Computed values

Within HSE06+D3, COTe in R3m is found to have a volume of 30.2 Å³ per atom.

AlIn2Sb3 in I4/mmm was studied in MACE-MPA-0 (machine-learned potential), where its volume equals 27.1 Å³ per atom.

Hg6MgPbSe8 in Pm was studied in DFT (PBEsol), where its volume equals 29.7 Å³ per atom.

Experimentally, unstrained Te4Zr5 (I4/m) has a volume of 24.74 Å³/atom (293 K, diffraction). Within SevenNet-0 (machine-learned potential), Te4Zr5 in I4/m (under biaxial strain of +0.8% in the (001) plane) is found to have a volume of 25.9 Å³ per atom.

Cd3Hg2S5 in Imm2 (under biaxial strain of +0.75% in the (001) plane) was studied in DFT (r2SCAN), where its volume equals 25.8 Å³ per atom.

Within Stillinger-Weber (force field), Hg3CdS2Se2 in Cmm2 is found to have a volume of 26.5 Å³ per atom.

AuCu2GaMg4 in R-3m was studied in SOGGA, where its volume equals 16.3 Å³ per atom.

Within DFT (r2SCAN), MgNi8 in I4/mmm is found to have a volume of 11.1 Å³ per atom.

N7Ru3Ti2Zr2 in R3m (under biaxial strain of -1% in the (0001) plane) was studied in PET-MAD-S 1.6 (machine-learned potential), where its volume equals 10.2 Å³ per atom.

Bi2FeO6Ti in R-3 (under biaxial strain of +3% in the (0001) plane) was studied in PET-OMat-S (machine-learned potential), where its volume equals 13.6 Å³ per atom.

Within PET-OMat-S (machine-learned potential), BiCsSr in P4/nmm is found to have a volume of 51.6 Å³ per atom.

Ir6TiZr in Fm-3m (ε_[001] = +1.6%, uniaxial) was studied in PET-MAD-S 1.6 (machine-learned potential), where its volume equals 15.0 Å³ per atom.

Within PET-OMAD-S+D3(BJ) (machine-learned potential), Sb4TeSe3Cl4 in P3m1 is found to have a volume of 26.7 Å³ per atom.

Cd2Hg2S2SeTe in Cm (chemically ordered, Cm) was studied in PET-OMAD-S (machine-learned potential), where its volume equals 28.1 Å³ per atom.

C6H5BrN2 in P-1 (at 1 GPa) was studied in rVV10, where its volume equals 11.2 Å³ per atom.

Ti3Sn in Pm-3m (+1.2% biaxial strain in the (110) plane) was studied in hybrid DFT (HSE06), where its volume equals 18.1 Å³ per atom.